DFT results

Formula, Space group, System, experimental value, Method, Remark, Result
VMo2GeSi5, Cm, "(010) surface, 9.0 Å film", -, DFT-LDA, -, net spin moment 0.02 μB/atom
SnVS₂Se₂, "Pm, No. 6", "ultrathin sheet, 1 layer", -, PBE+D3(BJ), -, DOS near EF (about ±0.2 eV) 0.459 states/eV per atom; spin polarization near the Fermi level 53.89 %
LiAgF2, I-42d, "(110) surface, 3.7 Å film", -, HSE06@PBE, -, IP 7.72 eV
Ga₂CS, "R3m, No. 160", "neutral vacancy on the gallium sublattice (VGa) (3-fold site), 28-atom cell", -, HSE06@PBE, doubtful, calculated largest energy gap near the Fermi level 1.300 eV
Mo₃KTe₃(0001) slab, "P6₃/m, No. 176", 11.4 Å film, -, SevenNet-0 (machine-learned potential), -, surface energy σ 0.54 J m⁻²
Al₃Ga₃P₂As₄, "P3m1, No. 156", -, -, GGA-PBEsol, -, calculated largest energy gap near the Fermi level 0.997 eV; calculated occupied-unoccupied gap 0.997 eV
Bi2Sb2SeTe5, -, "neutral Se-on-Te antisite (next to 1 Bi and 2 Sb) in a sheet, 20-atom cell", -, GGA-PBE, -, calculated largest energy gap near the Fermi level 0.617 eV; calculated occupied-unoccupied gap 0.617 eV
cubic CuSe₂(001) slab, -, 6.0 Å film, "bulk CuSe2 (Pa-3): band gap 0 eV (a metal, no gap)", DFT-LDA, -, calculated band-gap energy 0.00 eV
AlInPO5, P1, -, -, revPBE+D3(BJ), -, effective mass of electrons 1.14 m₀
Ta₂NbV₂C₅, "Immm, No. 71", -, -, GGA-PBEsol, -, DOS near EF (about ±0.2 eV) 0.442 states/eV per atom
InGa3As4, Amm2, -, -, r²SCAN, -, E_form -0.42 eV per atom
GaP, "R3̄m, No. 166", "neutral vacancy on the phosphorus sublattice (VP), 28-atom cell", undoped GaP (F-43m): band gap 2.27 eV, DFT-LDA, -, calculated largest energy gap near the Fermi level 0.433 eV; calculated occupied-unoccupied gap 0.000 eV
zinc-blende HfC(110) slab, "F4̄3m, No. 216", 3.6 Å film, "HfC (phase not stated): mean surface energy 2.13 J/m² (1723 K, multiphase equilibrium)", GGA-PBEsol, doubtful: it includes the strain energy of another functional's geometry, surface energy σ 2.07 J m⁻²
SnSi2Ge3, I-4m2, -, -, r²SCAN, -, E_form 0.07 eV per atom
Ga₄PAs₃, "R3m, No. 160", "zinc atom occupying a gallium lattice site (ZnGa) (site 1 of 4), 25% Zn", -, GGA-PBEsol, -, lattice parameter a 3.928 Å; cell parameter along the c axis 39.12 Å; mean dopant-site bond length (CN = 4) 2.430 Å; lattice volume change on a per-atom basis -1.017 %
Al₂GaP₃(112̄0) slab, "P3m1, No. 156", 3.9 Å film, -, HSE06@PBE, -, calculated minimum direct band gap 3.031 eV